Calculated properties

Calculations on trigonal Na2Li2TeSe3 [P3m1] (at 1 GPa) with GGA-PBE yield an atomic volume of 23.5 A^3/atom.
With r²SCAN, we obtain for tetragonal titanium molybdenum nitride TiMoN2 [P4/mmm] a formation energy of -1.05 eV atom⁻¹.
Calculations on cubic intermetallic LiCu [Pm-3m] with LAK yield a density of electronic states g(E) within roughly 0.2 eV on either side of the Fermi level of 0.302 states/eV per atom and an average band velocity magnitude at E_F of 8.415 10⁵ m/s.
Calculations on trigonal magnesium zinc oxide MgZnO2 [P3m1] (P3m1 order with 33% unlike pairs) with GGA-PBE yield a ΔE relative to the P3m1 ordered structure (17% unlike pairs) of -2.943 meV/atom.
With GGA-PBE, we obtain for cubic K2TaSbO6 [Fm-3m] (at 9 GPa) an a-axis lattice constant of 7.914 Å, a calculated density of 6.391 g/cm³ and an average nearest-neighbor distance ⟨d_NN⟩ of 2.141 Å.
Calculations on tetragonal gold vanadium oxide Au4VO4 [I-42m] (+3% uniaxial strain along [001]) with LAK yield a computed VBM–CBM gap of 0.00 eV.
With MS2, we obtain for orthorhombic In2VPO8 [Amm2] (+1.2% biaxial strain in the (001) plane) a computed minimum direct band gap of 3.332 eV.
Calculations on tetragonal SRO [P4/mbm] with GGA-PBEsol yield an atomic volume of 11.9 A^3/atom. As measured, SrRuO3 (Pnma) has a volume of 12.08 Å³/atom (diffraction).
With rev-vdW-DF2, we obtain for hexagonal WVSe2Te2 [P-6m2] (spins alternating (10-10) planes) a calculated density of 8.038 g/cm³ and an average nearest-neighbor distance ⟨d_NN⟩ of 2.618 Å.
With GGA-PBEsol, we obtain for AlIn2Ga3As6 [P31m] (+3% shear strain between [11-20] and [0001]) (remark: doubtful: the gap is so narrow that the bands may be crossed or inverted) a computed minimum direct band gap of 0.041 eV.
Calculations on rhombohedral bismuth gallium oxide BiGaO3 [R-3] (on the lattice of BiInO3) with GGA-PBEsol yield a computed VBM–CBM gap of 1.40 eV.
Calculations on Sb2GaAs3 [I-4m2] with r²SCAN yield a density of electronic states g(E) within roughly 0.2 eV on either side of the Fermi level of 0.267 states/eV per atom.
With MACE-MPA-0 (machine-learned potential), we obtain for tetragonal tin bismuth telluride SnBi2Te4 [I-4m2] (+1% uniaxial strain along [001], other dimensions held) a strain energy E_s of 0.781 meV/atom and an applied uniaxial stress (σ > 0 for tension) of 0.689 GPa.
Calculations on monoclinic InAl3PAs3 [Cm] with GGA-PBEsol yield an a-axis lattice constant of 8.103 Å, a b-axis length of 8.091 Å, a cell parameter along the c axis of 6.996 Å, a calculated density of 4.003 g/cm³, an average nearest-neighbor distance ⟨d_NN⟩ of 2.428 Å and a ∠(a, c) of the conventional cell of 125.2 degrees.
Calculations on monoclinic magnesium metatitanate [C2/m] with MACE-MPA-0+D3(BJ) (machine-learned potential) (remark: without LO-TO splitting) yield a highest-frequency Γ mode without LO–TO splitting of 847 1/cm. When MgTiO3 (R-3) is measured, the highest zone-centre phonon is 714 cm⁻¹ (powder, 293 K, Raman spectroscopy).
With GGA-PBEsol, we obtain for chalcopyrite BeSiAs2 (remark: doubtful) an electron band mass of 0.31 mₑ.
Calculations on rhombohedral intermetallic Ni3Fe [R-3m] (-1% biaxial strain in the (0001) plane) with GGA-PBEsol yield a density of electronic states g(E) within roughly 0.2 eV on either side of the Fermi level of 1.204 states/eV per atom, an average band velocity magnitude at E_F of 2.728 10⁵ m/s, a spin polarization ratio near the Fermi energy of -61.93 %, a maximum local spin moment of 2.362 μ_B, a strain energy E_s of 3.392 meV/atom and a mean in-plane stress σ_∥ (positive = tensile) of -4.667 GPa. Experiment gives unstrained Ni3Fe (phase not stated) an ordered moment of 2.97 μB (for Fe, ordered alloy, order about 0.9 assumed, neutron diffraction).
With GLLB-SC, we obtain for Ga3P2As [Cc] (-1% biaxial strain in the (001) plane) (remark: doubtful) an electron band mass of 0.28 mₑ.
With PBE+D3(BJ), we obtain for trigonal hafnium zirconium selenide Hf2ZrSe6 [P-31m] (at 6 GPa) an a-axis lattice constant of 6.243 Å, a cell parameter along the c axis of 5.734 Å, a calculated density of 7.910 g/cm³, an average nearest-neighbor distance ⟨d_NN⟩ of 2.630 Å, a shortest center-to-vertex distance in the Zr coordination polyhedron of 2.645 Å and a maximum first-shell Zr–neighbour separation r_max of 2.645 Å.
Calculations on trigonal barium cadmium tin hydride BaCdSnH2 [P3m1] with GGA-PBEsol (remark: doubtful: differences from other cells or methods may come from unequal k-meshes, smearings or other settings) yield an elastic stiffness constant C44 of 34.88 GPa.
With PET-MAD-S 1.6+D3(BJ) (machine-learned potential), we obtain for orthorhombic silicon dioxide [Ima2] (-1.2% biaxial strain in the (001) plane) an atomic volume of 17.1 A^3/atom. As measured, unstrained SiO2 (P3121) has a volume of 12.58 Å³/atom (diffraction).
Calculations on LuY2Ni3Sb3 [P3m1] (-2% uniaxial strain along [11-20]) with GGA-PBE yield a strain energy E_s of 3.768 meV/atom and an applied uniaxial stress (σ > 0 for tension) of -2.823 GPa.
Calculations on Co5Pd3Si2Ge2 [Pmm2] with AM05 (remark: doubtful: it includes the strain energy of another functional's geometry) yield a formation energy of -0.35 eV atom⁻¹.
With PBE+D3(BJ), we obtain for 3C-silicon carbide [F-43m] a computed minimum direct band gap of 4.556 eV. When it is measured, the smallest direct gap is 6.0 eV (3C, 298 K).